compound & space group & system & measured & method & remark & result \\
\hline
tetragonal SrCuBr$_{4}$ & I4/mcm, tetragonal & - & - & SevenNet-l3i5 (machine-learned potential) & - & formation enthalpy -1.24 eV atom⁻¹ \\
rhombohedral Pd$_{3}$CuNi$_{2}$In$_{6}$ & R$\bar{3}$, rhombohedral & - & - & HSE06 & - & formation enthalpy -0.32 eV atom⁻¹ \\
InP & P42/mnm & - & InP (F-43m): volume 25.27 Å³/atom (diffraction) & LDA & - & volume per atom 26.3 Å3/atom \\
monoclinic Rb$_{2}$CN$_{2}$ & C2/m, monoclinic & - & - & optB86b-vdW & - & m$_{e}$* 0.61 mₑ \\
orthorhombic MgAl$_{2}$O$_{4}$ & Cmcm, orthorhombic & uniaxially strained by +0.75% along [100] & unstrained MgAl2O4 (Fd-3m): electronic permittivity 2.77 (300 K, infrared reflectance); unstrained MgAl2O4 (spinel, Fd-3m): refractive index 1.72 (visible light) & r2SCAN+D3(BJ)-ATM & - & ⟨ε$_{∞}$⟩ 3.095; mean long-wavelength refractive index 1.759 \\
Be2HgZn3Te6 & P3m1 & - & - & HSE06 & - & formation enthalpy -0.47 eV atom⁻¹ \\
rhombohedral KLaIn$_{2}$Br$_{6}$ & R3, rhombohedral & - & - & HSE06 & - & calculated E$_{g}$ (direct) 4.262 eV; harmonic mean of the directional hole effective masses 1.443 mₑ; shear modulus (VRH average) 3.12 GPa; Young's modulus E in the Hill approximation 8.54 GPa; c$_{11}$ 17.30 GPa; c$_{12}$ 12.44 GPa \\
tetragonal OsGa$_{3}$ & P4$_{2}$/mnm, tetragonal & -1.2% (001) biaxial strain & - & r2SCAN & - & volume per atom 17.6 Å3/atom \\
Ag2ZnSiS4 & I-4 & +0.8% uniaxial strain along [110] & - & PBEsol & - & strain-induced change in total energy 0.271 meV/atom; uniaxial stress (+ tensile, − compressive) 0.539 GPa \\
AgRhF4 & Cmmm & - & - & HSE06+D3(BJ) & - & formation enthalpy -1.46 eV atom⁻¹ \\
hexagonal InGaBP$_{3}$ & P6$_{3}$mc, hexagonal & -3% (0001) biaxial strain, out-of-plane dimension fixed & - & r2SCAN & without LO-TO splitting & highest-frequency Γ mode without LO–TO splitting 720 cm⁻¹ \\
monoclinic Ba$_{4}$Hg$_{2}$BiAsSb$_{2}$ & Pm, monoclinic & - & - & HSE06 & - & formation enthalpy -0.92 eV atom⁻¹ \\
rhombohedral Cd$_{3}$SnS$_{3}$Se & R3m, rhombohedral & - & - & r2SCAN & - & c$_{44}$ 34.45 GPa; ν$_{H}$ 0.308; isotropic aggregate V$_{P}$ 4.402 km s⁻¹; transverse elastic wave velocity in the polycrystal 2.317 km s⁻¹; Debye temperature Θ$_{D}$ from the average sound velocity 275.3 K \\
cubic RuPdSi & F$\bar{4}$3m, cubic & - & - & SOGGA & - & compression modulus 221 GPa \\
tetragonal KTlH$_{2}$Br$_{4}$ & I422, tetragonal & at the lattice parameters of KTlH$_{2}$Cl$_{4}$ & - & PBEsol & - & calculated band gap E$_{g}$ 3.01 eV \\
Cu2CdSnS2Te2 & Fmm2 & at 2 GPa & - & r2SCAN & - & a 8.263 Å; lattice constant b 8.290 Å; cell length c 11.52 Å; ρ 5.703 g/cc; mean nearest-neighbour distance 2.423 Å; min. Sn–1NN distance 2.476 Å \\